{"formula": "VCr2", "sg": "C2/m", "xc": "r²SCAN+rVV10", "near-Fermi-level density of states (DOS, window half-width ≈ 0.2 eV) [states/eV per atom]": 0.561}
{"formula": "Ca2Cd3Se4Te", "sg": "Cm", "case": "uniaxially strained by +1.5% along [100]", "xc": "HSE06", "V/N [Å3/atom]": 25.7}
{"formula": "Na2Ga2OSe3", "sg": "C2", "case": "uniaxially strained by +1% along [010]", "xc": "HISS+SOC", "computed energy gap [eV]": 3.21}
{"formula": "SiH3I", "sg": "Pmn2_1", "case": "at p = 4.5 GPa", "xc": "LDA", "V/N [Å3/atom]": 13.2, "expt.": "SiH3I (P21/c) at ambient pressure: volume 19.59 Å³/atom (diffraction)"}
{"formula": "CoNi3Pd2", "sg": "P2/m", "xc": "HSE06", "computed energy gap [eV]": 0.00}
{"formula": "GaBP2", "sg": "P3m1", "case": "under biaxial strain of +1.5% in the (0001) plane", "xc": "PBEsol", "strain-induced change in total energy [meV/atom]": 5.378, "average in-plane stress (σxx + σyy)/2 (tensile > 0) [GPa]": 3.616}
{"formula": "VSnS2Te2", "sg": "P3m1", "xc": "HSE06+D3(BJ)", "computed energy gap [eV]": 0.00}
{"formula": "CuZnCl3", "sg": "Cmc21", "xc": "RS-DDH", "computed lowest direct band-gap energy E_dir [eV]": 4.104}
{"formula": "Mg2Ge3", "sg": "Pnnm", "xc": "HISS", "computed energy gap [eV]": 0.00}
{"formula": "zincblende GaN", "sg": "F-43m", "case": "at p = 12 GPa", "xc": "DSH", "computed lowest direct band-gap energy E_dir [eV]": 3.840, "expt.": "GaN (zinc blende, F-43m) at ambient pressure: band gap 3.28 eV (direct)"}
{"formula": "SbSeBr", "sg": "Cmc2_1", "xc": "rVV10", "highest Gamma-point phonon wavenumber of the calculated cell [cm^-1]": 204.9}
{"formula": "CdB2SiO6", "sg": "R-3", "xc": "PBEsol", "remark": "without LO-TO splitting", "top zone-centre optical mode [cm^-1]": 1246}